Simulation summary

SevenNet-0 (machine-learned potential) gives MgAl2ZrO6 in P4/mmm a B0 of 206 GPa.

MACE-MPA-0 (machine-learned potential) gives Ir4In5Ga3 in P-43m, no. 215 a B0 of 100 GPa.

PET-OMat-S (machine-learned potential) predicts that ScTaMn4 in P-6m2, no. 187 has a B0 of 168 GPa.

PET-OMat-S (machine-learned potential) gives SnHf5N8 in F-43m, no. 216 a B0 of 198 GPa.

GFN1-xTB (tight binding) gives Ge13C3 in Cm (remark: doubtful: it relaxed to a cell whose proportions differ from the given one's by over 8%) a B0 of 70 GPa.

PBEsol gives ZrCrN2 in P-3m1, no. 164 (remark: not the ground state) a B0 of 239 GPa.

LDA gives Al2SeS in R3m, no. 160 a B0 of 34 GPa.

PBE predicts that rock-salt ScBi in Fm-3m has a B0 of 59 GPa.

SevenNet-l3i5 (machine-learned potential) gives Zr6CP5 in C2/m, no. 12 a B0 of 135 GPa.

MACE-MPA-0+D3(BJ) (machine-learned potential) predicts that InAl2As2Sb in Imm2, no. 44 has a B0 of 66 GPa.

LDA predicts that ScN in P6_3mc, no. 186 (same cell size and shape as InN) has a B0 of 107 GPa. In experiments on ScN (Fm-3m), the bulk modulus is 221 GPa (powder, synchrotron XRD in a diamond anvil cell to 53.9 GPa).

MACE-MPA-0 (machine-learned potential) predicts that MgCu4S5 in R3m, no. 160 has a B0 of 67 GPa.

MACE-MPA-0 (machine-learned potential) predicts that Mn3Co2Ni7 in P2/m, no. 10 has a B0 of 186 GPa.

PBE+D3(BJ) predicts that Zr2CS2 in I4/mmm, no. 139 has a B0 of 61 GPa.

SevenNet-0 (machine-learned potential) gives Sr4Te3Se in Pm-3m, no. 221 (same cell size and shape as Ca4Te3Se) a B0 of 72 GPa.

MACE-MPA-0 (machine-learned potential) gives Ni6BSn2 in P-62m a B0 of 145 GPa.

SevenNet-0 (machine-learned potential) gives Pb6SnSe7 in R-3 a B0 of 42 GPa.

PBEsol predicts that ScPO4 in I-4, no. 82 (remark: doubtful) has a B0 of 34 GPa.

r2SCAN predicts that beta-Sn3N4 has a B0 of 126 GPa. When Sn3N4 (γ, spinel, Fd-3m) is measured, the bulk modulus is 149 GPa (equation of state).

MACE-MPA-0 (machine-learned potential) gives In2GaSb3 in Imm2, no. 44 a B0 of 44 GPa.

PET-OMat-S (machine-learned potential) predicts that Ni4GeSi3 in R3, no. 146 has a B0 of 163 GPa.

SevenNet-l3i5 (machine-learned potential) predicts that In2GaAlS5O in Cm has a B0 of 63 GPa.

LDA gives rocksalt SnSe a B0 of 60 GPa. In the lab, SnSe (alpha-SnSe, GeS type, orthorhombic Pnma) shows a bulk modulus of 31.1 GPa (synchrotron powder XRD in DAC).

rVV10 predicts that alpha-SnS in Pnma, no. 62 has a B0 of 31 GPa. Experiment gives SnS (Pnma) a bulk modulus of 36.6 GPa (synchrotron powder XRD under pressure).

PET-MAD-S 1.6 (machine-learned potential) predicts that HfTi4CN4 in Imm2, no. 44 has a B0 of 246 GPa.

SevenNet-0 (machine-learned potential) predicts that PtAuNi2Si4 in Pm, no. 6 has a B0 of 135 GPa.

SevenNet-0 (machine-learned potential) predicts that Mn6AuZnN2 in P4/mmm, no. 123 has a B0 of 57 GPa.

MACE-MPA-0 (machine-learned potential) predicts that CdMgGe2O6 in R3, no. 146 has a B0 of 157 GPa.

PET-MAD-S 1.6 (machine-learned potential) gives K4GeCS6 in P-62m a B0 of 22 GPa.

PET-MAD-S 1.6 (machine-learned potential) gives YGa2N3 in Cm a B0 of 142 GPa.

SevenNet-0 (machine-learned potential) gives Mn2MgF6 in P-3m1, no. 164 (remark: not the ground state) a B0 of 96 GPa.

PET-OMat-S (machine-learned potential) gives Co3In2Te2 in R-3m, no. 166 a B0 of 71 GPa.